| Formula | Symmetry | System | expt. | Theory | Calculated energy gap [eV] |
|---|---|---|---|---|---|
| Al4TeSeS2 | P3m1 | at 1.5 GPa | - | GW (G0W0@PBE) | 1.22 |
| Ta2Nb2V3N7 | C2/m | - | - | DFT (r2SCAN) | 0.00 |
| AlBNAs | P-6m2 | lattice fixed to that of AlBNP | - | r2SCAN+D3(BJ) | 0.75 |
| MgZn4S4Se | R3m | -1.2% biaxial strain in the (0001) plane | - | mBJ | 3.11 |
| LaCuO2 | R-3m | lattice fixed to that of YCuO2 | - | hybrid DFT (HSE06) | 4.00 |
| TiSn2Se6 | C2/m | - | - | PBE+D3(BJ) | 0.00 |
| ordered SnS1.25Se0.75 | Cm | uniaxially strained by -3.6% along [010], zero transverse strain | unstrained SnS1.25Se0.75 (alloy, P-3m1): optical gap = 1.71 eV (300 K, piezoreflectance) | HSE06@PBE | 0.88 |
| ordered Ge0.25Sn0.75O | P4mm | - | - | DFT-LDA | 0.67 |
| Al3NPAs | Imm2 | - | - | hybrid DFT (HSE06) | 1.23 |
| Sc5InN6 | C2/m | - | - | DFT (PBE) | 0.65 |
| wurtzite AlAs | - | - | AlAs (cubic, F-43m): band gap = 2.16 eV (indirect) | GW (G0W0@PBE) | 2.40 |
| SnGeTeSe | P1 | - | - | DFT (r2SCAN) | 0.31 |
| SiC | R3m | - | SiC (α (hexagonal), P63mc): band gap = 2.9 eV | optB88-vdW | 1.36 |
| MnCo4Ni3 | P-4m2 | +1.6% biaxial strain in the (100) plane, other dimensions held | - | DFT (PBEsol) | 0.00 |
| PbGeO2 | Pnma | - | - | HSE06@PBE | 2.63 |
| Sc2O3 | R3m | - | Sc2O3 (Ia-3): band gap = 6.0 eV (approximate) | DFT (PBEsol) | 2.91 |